Within PBE, hexagonal Sr3BiBO3 (P6_3/mmc) is found to have a mass per unit volume of 5.00 g/cm³, a decomposition energy (negative if stable) of -40 meV/atom and a cohesive energy (E_coh) of 5.17 eV per atom.
Within r2SCAN, rhombohedral Y2AgAu4In (R-3m) is found to have a net spin moment of 0.00 μ_B/atom.
Within r2SCANh, CsFeF4 (P4/mmm) is found to have a V/N of 16.8 Å³ per atom.
UNpWB6 (P6mm) was studied in r2SCAN, where its net spin moment equals 0.00 μ_B/atom.
antifluorite dipotassium telluride was studied in PBE, where its V/N equals 46.5 Å³ per atom. When K2Te (Fm-3m) is measured, the volume is 45.15 Å³/atom (diffraction).
RbAlS2 (I-4) was studied in HSE06, where its calculated minimum direct band gap equals 4.08 eV.
orthorhombic GdScS3 (Pnma) was studied in r2SCAN+rVV10, where its mass per unit volume equals 4.65 g/cm³, its decomposition energy (negative if stable) equals -10 meV/atom and its cohesive energy (E_coh) equals 5.86 eV per atom.
orthorhombic KOs2O6 (Amm2) was studied in PBE, where its V/N equals 13.7 Å³ per atom. Experimentally, KOs2O6 (Fd-3m) has a volume of 14.25 Å³/atom (diffraction).
Within r2SCAN+rVV10, orthorhombic GeSiH2Cl6 (Pmc2_1) is found to have a V/N of 23.8 Å³ per atom.
Within r2SCAN, cubic AcRuO3 (Pm-3m) is found to have a mass per unit volume of 9.66 g/cm³, a decomposition energy (negative if stable) of 124 meV/atom, a cohesive energy (E_coh) of 5.97 eV per atom and a N(E_F) of 0.45 per eV per atom.
tetragonal Li2Mn3Te4 (I-42m) was studied in r2SCAN+rVV10 (remark: the magnetic order is undecided), where its largest site-resolved magnetic moment equals 4.34 Bohr magnetons, its magnetisation μ_0M equals 0.23 T and its min(E_non-FM) − E_FM equals -221 meV per magnetic atom.
hexagonal TiNiSi (P-62m) was studied in r2SCAN (remark: the magnetic order is undecided), where its net spin moment equals 0.05 μ_B/atom.
cubic VMoRe2 (Fm-3m) was studied in r2SCAN, where its V/N equals 14.6 Å³ per atom.
ZrTeI2 (C2/m) was studied in HSE06, where its V/N equals 41.9 Å³ per atom.
Within HSE06, hexagonal LuAlO3 (lutetium orthoaluminate) (P6_3cm) is found to have a V/N of 11.2 Å³ per atom.
Within PBE, triclinic Ag8Te5Se3 (P1) is found to have a formation enthalpy of -0.04 eV per atom.
Within r2SCAN, Ag2P2O7 (C2/m) is found to have a first-step weight loss due to O2 release of 4.1 %.
Within r2SCAN+rVV10, CsAg2As (P4/nmm) is found to have a calculated bandgap energy of 0.99 eV.
cubic Cs2LaReO6 (Fm-3m) was studied in r2SCAN+rVV10, where its formation enthalpy equals -2.44 eV per atom.
tetragonal ZrSnTe (P4/nmm) was studied in r2SCAN+rVV10, where its mass per unit volume equals 7.71 g/cm³, its decomposition energy (negative if stable) equals -51 meV/atom, its cohesive energy (E_coh) equals 4.81 eV per atom and its N(E_F) equals 0.22 per eV per atom. Experiment gives ZrSnTe (P4/nmm) a density of 7.826 g/cm³ (tetragonal, calculated from X-ray cell).
Tl3Mo3Se4 (P63/m) (no spin) was studied in r2SCAN, where its V/N equals 26.3 Å³ per atom.
orthorhombic TaOF3 (tantalum oxide trifluoride) (Cmcm) was studied in r2SCAN+rVV10, where its mass per unit volume equals 6.60 g/cm³, its decomposition energy (negative if stable) equals -43 meV/atom and its cohesive energy (E_coh) equals 6.21 eV per atom.
Within r2SCAN, YFe4B8 (Fmmm) is found to have a formation enthalpy of -0.01 eV per atom.
Within r2SCAN+rVV10, Ba2HgAs2 (Cmce) is found to have a net spin moment of 0.00 μ_B/atom.